compound & symmetry & case & method & remark & result & lab value \\
\hline
RbMgSbCl6 & P312 & - & HSE06+BSE & - & E$_{b}$^exc of the direct-exciton ground state 1.070 eV; lowest bright exciton energy 3.358 eV; n$_{BSE}$(589 nm) 2.024 & - \\
intermetallic TaNbCu₃Al₃ & P4mm, tetragonal & -1.5% biaxial strain in the (001) plane & HSE06 & without LO-TO splitting & highest Γ-point phonon frequency 365 cm-1 & - \\
CsRbAg$_{2}$Se$_{2}$ & P4mm & - & r2SCAN & - & formation energy -0.78 eV per atom & - \\
VNb & Fd-3m & - & BEEF-vdW & - & near-Fermi-level density of states (DOS, window half-width ≈ 0.2 eV) 1.683 states/eV per atom; mean Fermi velocity ⟨v$_{F}$⟩ 3.841 10⁵ m/s & - \\
Ta4Nb3 & P6/mmm & - & BLYP & - & near-Fermi-level density of states (DOS, window half-width ≈ 0.4 eV) 1.035 states/eV per atom & - \\
CoRh$_{4}$Ti$_{5}$ & P4/mmm & - & PBEsol & - & formation energy -0.66 eV per atom & - \\
CaBeSi & F$\bar{4}$3m & - & PET-MAD-S 1.6+D3(BJ) (machine-learned potential) & - & formation energy 0.03 eV per atom & - \\
Li$_{3}$Tl & Fm$\bar{3}$m & (111) plane strained biaxially by -0.5% & MS1 & - & average volume per atom 17.7 Å3/atom & unstrained Li3Tl (Fm-3m): volume 18.55 Å³/atom (diffraction) \\
Ba$_{2}$PbGeO$_{6}$ & P2$_{1}$ & - & HSE06 & doubtful: it includes the strain energy of another functional's geometry & formation energy -1.97 eV per atom & - \\
Ti2CuAg3 & P-6m2 & +1.5% biaxial strain in the (11-20) plane, other dimensions held & r2SCAN & - & near-Fermi-level density of states (DOS, window half-width ≈ 0.2 eV) 0.728 states/eV per atom; strain energy E$_{s}$ 6.152 meV/atom; mean in-plane stress σ$_{∥}$ (positive = tensile) 3.931 GPa & - \\
SrAuAl$_{3}$ & I4mm & - & PBEsol & - & elastic constant C$_{33}$ 117.6 GPa; elastic constant C$_{44}$ 47.37 GPa; orientationally averaged unscreened plasma frequency 5.365 eV; in-plane Drude plasma frequency 5.400 eV; direction-averaged ρλ 13.58 10⁻¹⁶ Ω m²; (ρλ)_ab 12.91 10⁻¹⁶ Ω m² & - \\
LaZr$_{3}$ & P4/mmm & - & PET-OMat-S (machine-learned potential) & - & Voigt–Reuss–Hill shear modulus 23.46 GPa; Hill-averaged Young's modulus 62.04 GPa; elastic constant C$_{11}$ 98.25 GPa; elastic constant C$_{12}$ 29.47 GPa; elastic constant C$_{13}$ 48.42 GPa; elastic constant C$_{33}$ 74.01 GPa & - \\
Cs$_{2}$InBr$_{5}$ & P4/mmm & - & optB88-vdW & - & average volume per atom 40.8 Å3/atom & - \\
HfMoSn$_{2}$S$_{8}$ & C2/m & at a pressure of 2 GPa & PET-OMat-S (machine-learned potential) & without LO-TO splitting & highest Γ-point phonon frequency 332 cm-1 & - \\
Al3B2As5 & Imm2 & - & PET-OMat-S+D3(BJ) (machine-learned potential) & - & bulk modulus B$_{0}$ 90 GPa & - \\
TiAu$_{4}$ & I4/m & - & HISS & - & average volume per atom 16.8 Å3/atom & - \\
CrN & P$\bar{6}$m2 & - & PBEsol & without LO-TO splitting & highest Γ-point phonon frequency 604 cm-1 & CrN (Fm-3m): highest zone-centre phonon 403 cm⁻¹ (film, 300 K, far-infrared ellipsometry) \\
Mg$_{3}$HgS$_{4}$ & Cmmm & - & HSE06 & - & computed energy gap 1.14 eV & - \\
Ga$_{4}$AlP$_{5}$ & R3m & - & PBEsol & without LO-TO splitting & highest Γ-point phonon frequency 450 cm-1 & - \\
W$_{3}$MoS$_{3}$Se$_{5}$ & P3m1 & (0001) plane strained biaxially by -1% & rVV10 & - & computed energy gap 0.55 eV & - \\
Ag$_{2}$ZnSiSTe$_{3}$ & Cm & - & B3LYP & - & average volume per atom 29.3 Å3/atom & - \\
Ta$_{3}$W$_{5}$ & Pmm2 & - & PET-OMAD-S (machine-learned potential) & - & bulk modulus B$_{0}$ 257 GPa & - \\
YRh$_{2}$Sn & I4/mmm & - & PET-MAD-S 1.6 (machine-learned potential) & doubtful: it relaxed to a cell whose proportions differ from the given one's by over 8% & bulk modulus B$_{0}$ 143 GPa & - \\
tetragonal RbLi₂OCl & P4/mmm, tetragonal & - & PBEsol+D3(BJ) & - & formation energy -1.73 eV per atom & - \\
Li2BaCaSbAs & C2/m & - & RS-DDH & - & computed energy gap 1.08 eV & - \\
Ta$_{3}$Ru & P4/mmm & - & HSE12s+SOC & - & average volume per atom 16.7 Å3/atom & - \\
Pd$_{4}$Cu$_{3}$ & R3 & - & r2SCAN & - & lowest zone-center optical phonon frequency (negative if imaginary) 104.8 cm-1 & - \\
Ru$_{2}$IrNi & Pmm2 & - & rSCAN & - & near-Fermi-level density of states (DOS, window half-width ≈ 0.2 eV) 1.130 states/eV per atom; mean Fermi velocity ⟨v$_{F}$⟩ 3.623 10⁵ m/s & - \\
PtIn$_{2}$ & Fm$\bar{3}$m & - & SOGGA & - & formation energy -0.46 eV per atom & - \\
ZnSb$_{2}$ & Immm & - & r2SCAN & - & crystal density 6.919 g/cm³; mean NN distance 2.845 angstrom; a-axis length 4.148 angstrom; cell length b 5.908 angstrom; c lattice constant 12.10 angstrom; ⟨d$_{NN}$⟩ (Zn site, 8-fold coordination) 3.143 angstrom & - \\
VMoP2 & P-3m1 & - & PBEsol+DMFT & - & long-time d-shell moment in the paramagnet (maximum over sites) 0.170 Bohr magnetons; largest unscreened (instantaneous) d-shell local moment 1.843 Bohr magnetons; effective mass enhancement 1.212 & - \\
Ga$_{4}$Al$_{4}$TeSe$_{7}$ & P3m1 & under uniaxial strain of -1% in the [11$\bar{2}$0] direction & PET-MAD-S 1.6+D3(BJ) (machine-learned potential) & - & average volume per atom 25.1 Å3/atom & - \\